DFT results

Crystal & Symmetry & System & Method & Result & experimental value \\
\hline
Al2 Ba1 Ir1 & Cmcm, orthorhombic & 193Ir Mössbauer spectrum & r²SCAN & iridium quadrupole splitting Δ 3.88 mm/s; V$_{zz}$(Ir) 25.1 ×10²¹ V/m²; Ir quadrupolar asymmetry parameter η$_Q$ 0.04 & - \\
Co2 Ge1 Zn1 & Fm$\bar{3}$m, cubic & - & r2SCAN + SOC & local orbital moment on Co for spin quantisation along the c axis 0.028 Bohr magnetons; orbital moment of Co for a-axis magnetisation 0.035 Bohr magnetons & - \\
Y2(CN2)3 & R-3c & at 300 K & r²SCAN & phonon frequency below which 90% of the heat is carried 175 1/cm & - \\
Lu6Ge4O17 & P2/c & Cl on O's site, site 4g at 0.49 0.42 0.61 & r2SCAN with HSE06 band edges & (1+/1-) defect level below the bottom of the conduction band 1.11 eV & - \\
O10 Tl1 V4 & P$\bar{1}$, triclinic & - & r2SCAN+U & mean atomic volume 14 A^3/atom & O10 Tl1 V4 (C2/m): volume 13.49 Å³/atom (diffraction) \\
O11 Te4 Y2 & C2/c, monoclinic & holes & r2SCAN + SOC & thermopower at 300 K for a doping level of 1e+21 cm⁻³ 87 μV K⁻¹ & - \\
Zn3Se2S & Cc & interstitial Se & r2SCAN with HSE06 band edges & (2+/1+) defect level above the top of the valence band 0.12 eV; (1+/0) defect level above the top of the valence band 0.54 eV; (1+/0) defect level below the bottom of the conduction band 2.14 eV & - \\
Ca1 Ge2 Pt1 & Immm, orthorhombic & holes & HSE06 + SOC & thermopower at 300 K for a doping level of 1e+18 cm⁻³ -4 μV K⁻¹; thermopower at 300 K for a doping level of 1e+19 cm⁻³ -4 μV K⁻¹ & - \\
Au1 Bi2 Se2 & P2$_1$/m, monoclinic & 197Au Mössbauer spectrum & r2SCAN+rVV10 & gold quadrupole splitting Δ 1.48 mm/s; V$_{zz}$(Au) 13.8 ×10²¹ V/m²; Au quadrupolar asymmetry parameter η$_Q$ 0.26 & - \\
Cl1 F3 K1 Sb1 & Pbca, orthorhombic & - & r²SCAN & Froehlich coupling parameter of the electron polaron 10.3 & - \\
Ca5 S1 Te4 & Immm, orthorhombic & - & HSE06 + SOC & S$_{undoped}$(900 K) -263 μV K⁻¹ & - \\
Au1 Pd1 Y2 & P2$_1$/m, monoclinic & 197Au Mössbauer spectrum & r²SCAN & gold quadrupole splitting Δ -1.93 mm/s; V$_{zz}$(Au) -16.8 ×10²¹ V/m²; Au quadrupolar asymmetry parameter η$_Q$ 0.73 & - \\